Calculated properties

| Crystal | Space group | System | lab value | Theory | Remark | Calculated energy gap [eV] |
|---|---|---|---|---|---|---|
| CuAl3 | C2/m | (0 1 0)-oriented surface, film thickness 5.6 Å | - | r2SCAN | - | 0.00 |
| Mg3Zn3SSe5 | Cm | (0 1 0)-oriented surface, film thickness 18.5 Å | - | HSE06@PBE | - | 2.88 |
| Hf4N3 | R3m | (11-20)-oriented surface, film thickness 6.4 Å | - | PBE | - | 0.00 |
| rocksalt LiCl | - | - | band gap = 9.5 eV (rock-salt, approximate) | PBEsol | - | 6.30 |
| LaNiSi | I4_1md | (1 1 0)-oriented surface, film thickness 5.8 Å | bulk LaNiSi (I41md): band gap = 0 eV (a metal, no gap) | PBEsol | - | 0.00 |
| NaTaO3 | R3c | (11-20)-oriented surface, film thickness 11.0 Å | bulk NaTaO3 (perovskite): band gap = 4.0 eV (approximate value) | rev-vdW-DF2 | - | 3.07 |
| ordered Sn0.5Ge0.5CrTe3 | - | 2D form | - | PBE | - | 0.34 |
| VBr3 | - | 2D form | - | HSE06 | doubtful: the cells may be in different spin or electronic states, so their differences needn't come from the stated change | 2.51 |